Calculated properties

Within r2SCAN+rVV10, C9H9BrCuN5 (P-1, #2) is found to have a n(H 1s) per atom summed over filled states of 0.7, an occupied H 1s band center relative to the valence band maximum of -6.22 eV, a n(Br 4p) per atom summed over filled states of 5.7 and an occupied Br 4p band center relative to the valence band maximum of -1.36 eV.
Within r2SCAN+U, K2NiF5 (P4/mmm, #123) is found to have a mean atomic volume of 16 Å³ per atom.
VFe3Al2 (Cmmm) was studied in DFT-r2SCAN, where its n(V 3d) per atom summed over filled states equals 3.9, its V 3d-band center vs. EF (occupied states) equals -2.22 eV, its n(Fe 3d) per atom summed over filled states equals 7.0, its Fe 3d-band center vs. EF (occupied states) equals -2.04 eV, its n(Al 3p) per atom summed over filled states equals 2.5 and its Al 3p-band center vs. EF (occupied states) equals -3.79 eV.
Within r2SCAN+U, Cu3(OH)2F4 (P21/c) is found to have a mean atomic volume of 10 Å³ per atom. In the lab, it shows a volume of 10.08 Å³/atom (diffraction).
Within DFT-r2SCAN, Sc2Ag2In (P4/mbm, #127) is found to have an average Bader volume of Sc of 12.1 Å3, an average Bader volume of Ag of 25.5 Å3 and an average Bader volume of In of 27.6 Å3.
BaSr3Cl8 (I4/mmm, #139) was studied in r2SCAN+rVV10, where its electron band mass equals 0.73 m₀.
Within DFT-r2SCAN, MnIr3 (Pm-3m) is found to have a reflectivity at 450 nm of 70 %, a reflectivity at 550 nm of 66 %, a reflectivity at 633 nm of 68 % and a reflectivity at 650 nm of 70 %.
ScCrNbO6 (P-31c) was studied in r2SCAN+U, where its Curie temp. equals 41 K, its TMF equals 52 K, its Weiss constant θ equals 52 K, its bandwidth of spin-wave excitations equals 18 meV, its spin stiffness D equals 60 meV Å² and its exchange stiffness constant Aex equals 0.48 pJ/m.